Computed values

Calculations on GaAl3PAs3 [Cm, no. 8] with rSCAN (remark: doubtful: it includes the strain energy of another functional's geometry) yield a heat of formation of -0.62 eV per atom.
Experiment gives unstrained SiC (3C, F-43m) a smallest direct gap of 5.8 eV (X5v-X1c critical point transition, assigned with band calculation, reflectivity). Calculations on SiC [P3m1, no. 156] ((11-20) in-plane biaxial strain of -1.5%) with GW (G0W0@HSE06) yield a theoretical minimum direct band gap of 4.253 eV.
Calculations on SrCaNI [P6_3mc, no. 186] with r2SCAN+D4 yield a CBM effective mass of 0.67 m0.
Calculations on YCuTeS [Cm, no. 8] with MS-PBEl (remark: doubtful) yield a CBM effective mass of 0.56 m0.
With HSE06, we obtain for SrLa2TiO6 (strontium lanthanum titanium oxide) [R-3, no. 148] a ρ of 5.775 g/cm3, a mean NN distance of 2.100 Å, an a-axis lattice constant of 6.021 Å, a c of 13.99 Å and a mean distance d_avg of the 6 nearest atoms from the Sr site of 2.445 Å.
With HSE12s, we obtain for YScAl2N4 (yttrium scandium aluminum nitride) [C2/m, no. 12] ((010) in-plane biaxial strain of +1.2%) a theoretical minimum direct band gap of 2.821 eV.
With HSE06, we obtain for Al4PNSb2 [P-4m2] a volume of 20.8 Å^3/atom.
With PET-OMat-S (machine-learned potential), we obtain for Ag3Sb (silver antimonide) [Pmmn, no. 59] ((010) in-plane biaxial strain of +2.25%) a wavenumber of the lowest-lying optical phonon at the Brillouin zone centre (negative if imaginary) of 23.73 cm-1.
In experiments on V3Rh (Pm-3n), the volume is 13.54 Å³/atom (diffraction). With LAK, we obtain for A15 V3Rh a volume of 13.9 Å^3/atom.
With MS-B86bl, we obtain for BeZnCd2SeTe3 [Amm2, no. 38] a directionally averaged hole effective mass (harmonic mean) of 0.231 m0 and a ΔH_mix relative to Be2Cd2SeTe3 (Amm2) and Zn2Cd2SeTe3 (Amm2) of -5.801 meV per atom.
With PBEsol, we obtain for Zr4Pd4LiAg3 intermetallic [Imm2, no. 44] a heat of formation of -0.45 eV per atom.
With HSE06, we obtain for OsB (osmium boride) [I4_1md, no. 109] a volume of 10.2 Å^3/atom.
With SOGGA11-X, we obtain for Sr3S2Te [P-3m1, no. 164] a theoretical bandgap energy of 3.98 eV.
Calculations on TlCoCl3 [P63/mmc] (-2.4% biaxial strain in the (10-10) plane, other dimensions held) with PBEsol (remark: without LO-TO splitting) yield a highest optical phonon frequency at Γ of 274 cm-1.
With HSE06, we obtain for Y2Zr2PbSb (yttrium zirconium lead antimonide) [Imma, no. 74] a heat of formation of -0.78 eV per atom.
With MACE-MPA-0+D3(BJ) (machine-learned potential), we obtain for ZrSe2Br2 [C2/m, no. 12] a K0 of 25 GPa.
Calculations on TaPtSi (tantalum platinum silicide) [P6_3mc, no. 186] with PBEsol yield a heat of formation of -0.58 eV per atom.
Calculations on MgNi3B (magnesium nickel boride) [Pm-3m, no. 221] with r2SCAN yield a density of electronic states g(E) within roughly 0.2 eV on either side of the Fermi level of 0.735 states/eV per atom, a direction-averaged ωp of 4.010 eV and a direction-averaged resistivity scaling figure of merit (ρ0λ) of 9.235 10⁻¹⁶ Ω m².
Calculations on PdCuO2 (palladium copper oxide) [C2/m, no. 12] with r2SCAN (remark: doubtful: the gap is so narrow that the bands may be crossed or inverted) yield a theoretical minimum direct band gap of 0.317 eV.
With SevenNet-0 (machine-learned potential), we obtain for Ga5AlP2As4 [R3, no. 146] (+1.2% uniaxial deformation along [1-100]) a wavenumber of the lowest-lying optical phonon at the Brillouin zone centre (negative if imaginary) of 74.42 cm-1.
With HSE06, we obtain for Ba4As9P3 [P1, no. 1] a ρ of 4.883 g/cm3, a mean NN distance of 2.580 Å, an a-axis lattice constant of 6.676 Å, a b of 7.997 Å, a c of 8.666 Å and a mean bond length at the P site for 2-fold coordination of 2.284 Å.
With r2SCAN, we obtain for HfSi5C6 [R3, no. 146] a theoretical minimum direct band gap of 2.445 eV.
With HSE12+SOC, we obtain for In4Ga3Sb2As5 [R3m, no. 160] a theoretical bandgap energy of 0.16 eV.
With r2SCAN, we obtain for Na2LiSbS4 [P-42m, no. 111] a ρ of 1.712 g/cm3, a mean NN distance of 2.492 Å, an a-axis lattice constant of 6.883 Å, a c of 6.200 Å and a mean distance d_avg of the 4 nearest atoms from the Sb site of 2.336 Å.
With r2SCAN+D4, we obtain for CdLaLuSiO6 [R3, no. 146] a heat of formation of -3.02 eV per atom.
Calculations on Na2SiTeO6 [R3] with PBEsol yield a volume of 11.5 Å^3/atom.
With optB86b-vdW, we obtain for Si7C [Amm2] (+1.12% shear strain between [100] and [001]) a density of electronic states g(E) within roughly 0.2 eV on either side of the Fermi level of 0.083 states/eV per atom.
Calculations on NbMo5Ir2 intermetallic [P-4m2, no. 115] with PBEsol yield a C33 of 513.6 GPa, a C44 of 87.20 GPa, a Hill-averaged Poisson ratio of 0.323, an aggregate compressional wave velocity VP of 5.889 km s⁻¹, a vt (polycrystal) of 3.013 km s⁻¹ and a Debye temperature from elastic wave velocities of 404.6 K.
With MACE-MPA-0 (machine-learned potential), we obtain for Sc3O4Br [P4/mmm, no. 123] a wavenumber of the lowest-lying optical phonon at the Brillouin zone centre (negative if imaginary) of -53.54 cm-1.
Calculations on Al3TaO7 [C2221] with r2SCAN (remark: without LO-TO splitting) yield a highest optical phonon frequency at Γ of 993 cm-1.
With HSE06, we obtain for SrHfSb [I4/mmm] a C33 of 47.84 GPa, a C44 of 32.47 GPa, a Hill-averaged Poisson ratio of 0.223, an aggregate compressional wave velocity VP of 3.428 km s⁻¹, a vt (polycrystal) of 2.046 km s⁻¹ and a Debye temperature from elastic wave velocities of 218.3 K.
With PBEsol, we obtain for Zn3HgSn8 intermetallic [Pm-3m, no. 221] a heat of formation of 0.06 eV per atom.